Computed values

WSb2O6 in Pc, #7
functional: G0W0 with spin-orbit coupling
calculated band gap: 3.4 eV
measured: WSb2O6 (P-1): band gap 2.38 eV (nanostructure, UV-vis absorption edge of a suspension)

indium telluride In7Te10 in R32, #155
functional: r2SCAN+rVV10, averaged at 300 K
mean hole mass: 2.74 mₑ